{"compound": "Mn₃WO₆", "space_group": "R3̄", "observed": "Mn3WO6 (Ni3TeO6-type, R3): ordered moment 4.2 μB (for Mn, 5 K, neutron powder diffraction)", "method": "LDA+U", "remark": "not the ground state", "largest local spin magnetic moment μ_spin [μB]": 4.466}